1. PbK2I4 in Pbam: HSEsol E_form -1.23 eV per atom
2. Nb2LaO6 in Pmma: r²SCANh E_form -3.19 eV per atom
3. K2NiF4-type SnBa2O4: DFT (r2SCAN) E_form -2.61 eV per atom
4. PtIn16Sn15O56 in R-3m: DFT (r2SCAN) E_form -1.73 eV per atom
5. Mg12KO10F5 in P4/mmm: DFT (r2SCAN) E_form -3.14 eV per atom
6. Hg3Ba6Ra3Na5KAs6S6 in P31m: DFT (r2SCAN) E_form -1.37 eV per atom
7. CdTa3P2S2 in R-3m: DFT (r2SCAN) E_form -0.94 eV per atom
8. Zn4Ni8Sr5KGe7As5 in P4mm: DFT (r2SCAN) E_form -0.55 eV per atom
9. Al2GaSe2S2 in P-3m1: r²SCAN+rVV10 E_form -0.98 eV per atom
10. Re3Ir in P63/mmc: DFT (r2SCAN) E_form -0.24 eV per atom
11. Ge3Mo2O9 in P-1: r²SCAN+U E_form -1.85 eV per atom
12. Rb2InI3F2 in P4/mmm: r²SCAN+rVV10 E_form -1.88 eV per atom
13. ZnNi4Ho in F-43m: DFT (r2SCAN) E_form -0.38 eV per atom
14. BiLaSr23Te7O48 in P-1: r²SCANh E_form -2.55 eV per atom
15. Pt2Ti4B9 in P3m1: DFT (r2SCAN) E_form -0.88 eV per atom
16. InBiO3 in I4/m: DFT (r2SCAN) E_form -1.41 eV per atom
17. Ca24Sn3XeO32 in P4/mmm: r²SCANh E_form -2.78 eV per atom
18. GaCu7Ni4 in P6_3: DFT (r2SCAN) E_form -0.05 eV per atom
19. TaNaCs2Te4 in P-1: r²SCAN+rVV10 E_form -0.93 eV per atom
20. Pd2Ca5As in I4/mcm: DFT (r2SCAN) E_form -0.78 eV per atom
21. CrB-type MnB: DFT (r2SCAN) E_form -0.46 eV per atom; vs expt.: MnB (Pnma): formation enthalpy = -75.31 kJ/mol (298 K)
22. Al2Ge5O13 in P2/m: r²SCAN+rVV10 E_form -2.26 eV per atom
23. AlRbTe2 in C2/c: r²SCAN+rVV10 E_form -0.97 eV per atom
24. anatase TiO2: r²SCAN+U E_form -3.30 eV per atom; vs expt.: formation enthalpy = -938.7 kJ/mol (298 K, NIST-JANAF thermochemical tables)